Computed values

| Formula | Space group | Case | Method | Remark | Result | expt. |
|---|---|---|---|---|---|---|
| ZnAlAsS | R3m, No. 160 | - | DFT (r2SCAN) | - | ΔE_f -0.8 eV per atom | - |
| FeIn24As7Te24 | Cm, No. 8 | - | r2SCAN+rVV10 | - | magnetization M 0.0 μ_B/atom | - |
| Cd3Se2S | Cc | - | DFT (r2SCAN) | - | electronic contribution to the dielectric constant from r2SCAN 6.17 | - |
| ordered In0.25Ga0.75N | Cm, No. 8 | Ag at the Ga position | r2SCAN, against HSE06's band edges | - | donor level below the CBM 1.58 eV | - |
| Li2PdAl | F-43m | (111) surface | DFT-PBEsol | - | surface energy per unit area 0.9 J/m^2 | - |
| strontianite (strontium carbonate) | Pnma, No. 62 | - | r2SCAN+rVV10 | - | volume 13 Å³/atom | volume = 12.95 Å³/atom (diffraction) |
| 2H-silver aluminium oxide | - | (10-10) slab | r2SCAN+U+rVV10 | - | VBM depth below vacuum 5.4 eV | - |
| La10Bi8O27 | P1, No. 1 | element: O | r2SCAN, initial state alone | - | mean initial-state O 1s core-level binding energy 527.27 eV; range of initial-state O 1s binding energies across sites 1.87 eV | - |
| Ca17MgGa18Se18S27 | P3m1, No. 156 | - | vdW-DF-cx | - | ΔE_f -1.3 eV per atom | - |
| Ba8NiNb7O28 | Cm, No. 8 | - | DFT (r2SCAN) | the magnetic order is undecided | magnetization M 0.1 μ_B/atom | - |
| BeAl2SiN4 | Pc, No. 7 | - | an optimally tuned hybrid | - | computed band-gap energy 7.3 eV | - |
| ordered Sr0.8Ca0.2O | R-3m, No. 166 | - | a hybrid's calculation of manganese's light (HSE06 ΔSCF on r2SCAN+U's structure, scaled to measurement) | - | luminescence energy of divalent manganese 2.102 eV | - |
| RbInTe2 | I4/mcm, No. 140 | - | r2SCAN+rVV10 | - | volume 36 Å³/atom | - |
| Mg7Hg8SnSi16As32 | I-4, No. 82 | - | r2SCANh | - | volume 24 Å³/atom | - |
| Pr2Ir3Al | P63/mmc, No. 194 | - | DFT-PBEsol | - | volume 18 Å³/atom | - |
| ordered Cs5AsS4Br0.5Cl1.5 | Cm, No. 8 | (001) slab | DFT (r2SCAN) | perhaps lowered by a distortion | surface energy per unit area 0.1 J/m^2 | - |
| Nb2CS MAX phase | P63/mmc | - | DFT-PBEsol | - | modulus of rigidity 113 GPa; Young's modulus (Y) 289 GPa | - |
| Cs2ZrAs2 | Ibam | - | DFT (r2SCAN) | - | crystallographic density D_x 4.13 g cm⁻³; decomposition energy (negative if stable) -36 meV per atom; crystal binding energy relative to isolated atoms 3.45 eV per atom | - |
| Fe4Ti2O9 | Cc | - | r2SCAN+U | - | maximum magnetic moment on an individual atom 3.91 μ_B; J_s 0.00 T; energy of the lowest non-ferromagnetic order relative to the ferromagnetic state -71 meV per magnetic atom | - |
| trizinc divanadate | Cmce, No. 64 | - | py-sc-fermi, on r2SCAN's energies with HSE06's band edges | - | E_C − E_F at room temperature 1.34 eV; log₁₀ of the number of donor atoms incorporated in the lattice per cubic centimeter 18.7 | - |
| BaAu5Sn2 | Immm, No. 71 | - | DFT (r2SCAN) | - | volume 24 Å³/atom | - |
| Be16OTe8S7 | I-4, No. 82 | - | r2SCANh | - | computed energy gap including spin-orbit interaction 2.80 eV; crystallographic density D_x 4.18 g cm⁻³; decomposition energy (negative if stable) 145 meV per atom | - |
| Ba3Y(BO3)3 | R-3 | - | DFT (r2SCAN) | - | bulk modulus 77 GPa | - |
| Cd24Zn7VO32 | Cm, No. 8 | - | DFT (r2SCAN) | - | bulk modulus 111 GPa | - |